First-principles data

| Crystal | Symmetry | Theory | Result | measured |
|---|---|---|---|---|
| LiCo(SO4)2 | C2/m | PBE+U | calculated band-gap energy 0.32 eV | - |
| Hg2CdZnPo4 | I-42m | r2SCAN+rVV10 | theoretical density 8.14 g/cc; energy above the lowest-energy combination of other phases 17 meV/atom; E_coh 1.93 eV/atom; N(E_F) 0.01 per eV per atom | - |
| Li7AsF4 | P4/mmm | DFT-r2SCAN | enthalpy of formation -2.29 eV/atom | - |
| CuCrF6 | P-31c | r2SCAN+U | cell volume per atom 10.6 Å³/atom | - |
| WRe2Ni | Cmcm | DFT-r2SCAN | cell volume per atom 13.9 Å³/atom | - |
| LiIr2Hg3In6 | P6/mmm | DFT-r2SCAN | theoretical density 9.94 g/cc; energy above the lowest-energy combination of other phases 166 meV/atom; E_coh 2.72 eV/atom; N(E_F) 0.35 per eV per atom | - |
| LaNi4Cu2Ge2 | Cmcm | DFT-r2SCAN | enthalpy of formation -0.26 eV/atom | - |
| BiBeCl5 | C2/c | r2SCAN+rVV10 | theoretical density 3.57 g/cc; energy above the lowest-energy combination of other phases 44 meV/atom; E_coh 3.24 eV/atom | - |
| K2MoF6 | C2/m | r2SCAN+U | theoretical density 2.82 g/cc; energy above the lowest-energy combination of other phases 14 meV/atom | - |
| Cs3LaV2O8 | P-3m1 | r2SCAN+rVV10 | elastic shear modulus 19 GPa; Young's modulus E 51 GPa | - |
| GeSi4O10 | P4/mcc | DFT-r2SCAN | theoretical density 2.20 g/cc; energy above the lowest-energy combination of other phases 44 meV/atom; E_coh 6.13 eV/atom | - |
| CuSiB6S2 | P-1 | r2SCAN+rVV10 | enthalpy of formation -0.18 eV/atom | - |
| Co4O(PO4)2Cl | C2 | r2SCAN+U | total magnetic moment per atom 0.12 μ_B/atom | - |
| scheelite-type NaReO4 | - | optB86b-vdW | enthalpy of formation -1.95 eV/atom | formation enthalpy = -1057.1 kJ/mol, or -1.826 eV/atom (298 K) |
| cubic perovskite BaSiO3 | - | PBE0 | calculated E_g (direct) 4.05 eV; theoretical density 6.59 g/cc; energy above the lowest-energy combination of other phases 552 meV/atom | BaSiO3 (monoclinic): density = 4.4 g/cm³ |
| MgSiTe3 | C2/m | DFT-HSE06 | calculated band-gap energy 1.56 eV | - |
| Ag3SBr | Pm-3m | DD-r2SCANH with spin-orbit coupling | calculated band-gap energy 2.37 eV | Ag3SBr (cubic anti-perovskite, Pm-3m): band gap = 0.97 eV (film, photothermal deflection spectroscopy) |
| Li2Cr3O6 | C2/m | DFT-r2SCAN | maximum on-site magnetic moment 2.17 Bohr magnetons; saturation magnetisation μ_0M_s 0.00 T; magnitude of the spin polarization at the Fermi level 0.0 %; lowest energy among non-FM spin configurations, referenced to FM -5 meV per magnetic atom | - |
| ZnMn2GeN4 | I-42m | DFT-r2SCAN | maximum on-site magnetic moment 3.34 Bohr magnetons; saturation magnetisation μ_0M_s 1.00 T; magnitude of the spin polarization at the Fermi level 100 %; lowest energy among non-FM spin configurations, referenced to FM 13.8 meV per magnetic atom | - |
| Tl2Cu2ZrTe4 | P42/mcm | DFT-r2SCAN | total magnetic moment per atom 0.00 μ_B/atom | - |
| K4BeP2 | R-3m | HSEsol | total magnetic moment per atom 0.00 μ_B/atom | - |
| LiZn2V3O8 | C2/m | r2SCAN+U | average voltage for full Li extraction 3.64 V | - |
| AuCrSe2 | R3m | r2SCAN+rVV10 | calculated band-gap energy 0.55 eV | - |
| PtIrF8 | P21 | DFT-PBE | enthalpy of formation -1.32 eV/atom | - |